Simulation summary

According to HSE12, cesium copper fluoride (Cs$_3$CuF$_6$) (#2) (at 4 GPa) has a mean atomic volume of 19 A^3/atom.
At the DFT-LDA level, silver gold aluminum oxide (AgAuAl$_2$O$_4$) (#187) (at 5 GPa) shows a mean atomic volume of 11 A^3/atom.
According to PET-OMAD-S (machine-learned potential), GeSi$_3$C$_3$Sn (#160) has a modulus of rigidity (Hill average) of 78.65 GPa, an aggregate Young's modulus Y (VRH) of 198.4 GPa, a second-order elastic constant C$_{11}$ of 233.7 GPa, a second-order elastic constant C$_{12}$ of 79.50 GPa, a second-order elastic constant C$_{13}$ of 81.87 GPa and a second-order elastic constant C$_{33}$ of 300.5 GPa.
According to PBEsol+SOC, gadolinium scandium oxide (Gd$_3$ScO) (#221) (at 1.5 GPa) (remark: not the ground state) has a net magnetic moment μ of 4.3 Bohr magnetons per atom.
According to AM05, CaTeO$_4$ (#13) has a mean atomic volume of 13 A^3/atom. In the lab, CaTeO4 (Pna21) shows a volume of 16.87 Å³/atom (293 K, diffraction).
At the r²SCAN level, magnesium cadmium mercury selenide (Mg$_2$CdHgSe$_4$) (#82) shows a hole eff. mass (directional harmonic avg.) of 0.386 m_0, a maximum phonon frequency at Γ (simulation cell) of 290.1 cm^-1 and an energy relative to the composition-weighted average of MgHgSe$_2$ and MgCdSe$_2$ in their I$\bar{4}$2d forms of 0.399 meV per atom.
According to PET-MAD-S 1.6+D3(BJ) (machine-learned potential), ordered Cd$_{0.6}$Mg$_{0.4}$Te (#160) has a heat of formation of -0.8 eV atom⁻¹.
According to HSE, lithium silver gallium telluride (LiAgGa$_2$Te$_4$) (#82) has a mean atomic volume of 30 A^3/atom.
According to GGA-PBEsol, SiGe$_5$ (#115) has a heat of formation of 0.0 eV atom⁻¹.
At the PBE0 level, Ga4C2SSe (I-4) shows a computed band gap E$_g$ of 2.9 eV.
At the DFT-LDA level, PdZn3 (I4/mmm) shows a bulk resistivity × MFP, basal plane of 8.822 10⁻¹⁶ Ω m² and a bulk resistivity × MFP, c direction of 15.27 10⁻¹⁶ Ω m².
According to r²SCAN, lutetium cobalt silicide (LuCoSi) (#129) has a mean atomic volume of 16 A^3/atom.
At the GGA-PBEsol level, strontium tin telluride (Sr$_2$SnTe$_3$) (#12) shows a mean atomic volume of 35 A^3/atom.
At the DFT-LDA level, ordered PdGe$_{0.5}$Si$_{0.5}$ (#26) shows a heat of formation of -0.6 eV atom⁻¹.
At the GGA-PBEsol level, FrCs2ScF6 (I4/m) shows a heat of formation of -3.3 eV atom⁻¹.
At the GGA-PBEsol level, Ca$_2$Rb$_2$AsSb (#99) shows a mean clamped-ion dielectric constant of 6.135 and a long-wavelength refractive index n$_∞$ averaged over polarisation directions of 2.477.
According to rSCAN, intermetallic Zr$_2$VZn (#123) (on the lattice of Ti2VZn) has a computed band gap E$_g$ of 0.0 eV.
According to DD-RSH-CAM, NaH$_2$N (#113) (-0.5% biaxial strain in the (001) plane) has a computed minimum direct band gap of 6.133 eV.
According to GGA-PBEsol, Pt has a density of states N(E) averaged over approximately E$_F$ ± 0.4 eV of 1.524 states/eV per atom.
According to r2SCAN+rVV10, intermetallic CoMn (#123) has a density of states N(E) averaged over approximately E$_F$ ± 0.4 eV of 1.004 states/eV per atom, a spin polarization near the Fermi level of -67.95 % and a largest on-site spin moment of 3.610 μ_B.
At the HSE level, V$_3$Ti$_3$C$_5$N (#123) shows a computed band gap E$_g$ of 0.0 eV.
At the HSE level, Sr2CuGe (Amm2) (remark: doubtful: it includes the strain energy of another functional's geometry) shows a heat of formation of -0.3 eV atom⁻¹.
At the WC level, Nb5Si (Cmmm) (remark: doubtful: it includes the strain energy of another functional's geometry) shows a heat of formation of -0.2 eV atom⁻¹.
At the r²SCAN level, ordered Sr$_{0.5}$Ca$_{0.5}$O (#166) shows a mean atomic volume of 16 A^3/atom.